Calculated properties

With LDA, we obtain for the (001) surface of SnGe2O6 [C2/c] (7.9 Å film) a CBM depth below vacuum of 6.5 eV. With r2SCAN, we obtain for a 2D slab of 1T-HfS2 (3 layers) a CBM depth below vacuum of 5.1 eV. Calculations on orthorhombic Cs2Se3 [No. 36] with PET-OMAD-S (machine-learned potential) yield a volume per atom of 36 Å³/atom. As measured, it has a volume of 37.86 Å³/atom (diffraction). Calculations on a (001)-oriented surface of orthorhombic Ni2Si (14.0 Å film) with PBEsol yield a computed E_gap of 0.0 eV. As measured, bulk Ni2Si (Pnma) has a band gap of 0 eV (metallic, no gap). Calculations on rhombohedral CsMgCl3 [No. 166] with PBEsol yield a volume per atom of 27 Å³/atom. Calculations on neutral interstitial copper (Cu_i) in 2H-WTe2 (24-atom cell, Te-rich) with PET-OMat-S (machine-learned potential) (remark: doubtful: it includes the strain energy of another functional's geometry) yield a ΔE_f of 1.7 eV. With r2SCAN+rVV10, we obtain for a neutral germanium monovacancy (V_Ge) in tetragonal SnGeO2 [No. 129] (32-atom cell, from the pure elements) a ΔE_f of 0.8 eV. Calculations on a (100)-oriented surface of monoclinic Nb5V2 [No. 12] (13.9 Å film) with PBEsol yield an E_vac − E_F of 3.9 eV. With r2SCAN, we obtain for a (010)-oriented surface of orthorhombic CaH2 (3.6 Å film) a vertical distance between the film's topmost and bottommost nuclei of 2.347 Å and a shortest interatomic distance of 2.225 Å. Calculations on trigonal GaAl3N4 [No. 156] (under +3% of biaxial strain in the (0001) plane) with r2SCANh yield a computed widest gap in the density of states around E_F of 4.257 eV and a computed energy gap between occupied and unoccupied states of 4.257 eV. In the lab, GaAl3N4 (alloy, P63mc) shows a band gap of 5.2 eV (film, doped, 295 K, photoluminescence). With r2SCAN0, we obtain for In4Si3GeO14 [R-3m] a computed E_gap of 4.3 eV. With r2SCAN, we obtain for F substituting for O (site 2 of 4) in HfTi3O8 [P2/m] (12.5% F) a total magnetization of the cell of 1 Bohr magnetons and a maximum atom-resolved spin moment of 0.467 Bohr magnetons. With MEAM (force field), we obtain for the (111) surface of Rh [Fm-3m] (11.1 Å film) an E_surf of 2.6 J/m2. With LDA, we obtain for a neutral aluminum monovacancy (V_Al) (site 3 of 5) in monoclinic GaAl5P6 [No. 8] (36-atom cell, from the pure elements) (remark: doubtful: it includes the strain energy of another functional's geometry) a ΔE_f of 5.4 eV. With r2SCAN, we obtain for palladium at the gold position (Pd_Au) in tetragonal LaAuAl3 [No. 107] (1 in 5) a substitutional energy of -0.1 eV. Calculations on monoclinic Al2TaNbO8 [No. 8] with mBJ yield a computed E_gap of 4.4 eV. With LDA, we obtain for a (010)-oriented surface of orthorhombic Mn3S2Se [No. 71] (7.3 Å film) a mean density of states in a window of roughly ±0.2 eV centred on E_F of 0.892 states/eV per atom, a spin polarization near the Fermi level of -26.74 % and a maximum atom-resolved spin moment of 3.469 Bohr magnetons. With rev-vdW-DF2, we obtain for Si substituting for Sb (next to 3 S and 3 Te) in GeSb2S2Te2 [R3m] (1 in 8) a computed energy gap between occupied and unoccupied states of 0.000 eV. With PBE, we obtain for cubic Ca6SnPbO2 [No. 225] a D_calc of 4.338 g/cc, an average nearest-neighbor distance ⟨d_NN⟩ of 2.629 Å, a lattice constant a of 9.713 Å, a mean Pb–neighbor distance (12 nearest neighbors) of 3.434 Å and a mean Sn–neighbor distance (12 nearest neighbors) of 3.434 Å. With PBEsol, we obtain for monoclinic ScInN2 [No. 12] an average electron effective mass of 0.58 m₀. Calculations on the (11-20) surface of Sn2SbBr [P-6m2] (8.5 Å film) with PBEsol yield an E_surf of 0.4 J/m2. With LDA, we obtain for a (001)-oriented surface of cubic Cr [No. 229] (9.9 Å film) (remark: doubtful) an E_vac − E_F of 4.0 eV. Experiment gives Cr (Im-3m) a work function of 4.5 eV (in vacuum). Calculations on orthorhombic Zr2CSi [No. 26] with r2SCAN yield a mean density of states in a window of roughly ±0.4 eV centred on E_F of 0.271 states/eV per atom. Calculations on orthorhombic Sc2Pt3Si2 [No. 55] with PBE yield a lattice constant a of 6.415 Å, a lattice parameter b of 8.741 Å, a c-axis length of 4.068 Å, a D_calc of 10.65 g/cc, an average nearest-neighbor distance ⟨d_NN⟩ of 2.540 Å and a shortest interatomic distance of 2.414 Å. Measurements on it find a = 6.349, b = 8.68, c = 4.032 Å (298 K, diffraction, on the paper's own axes).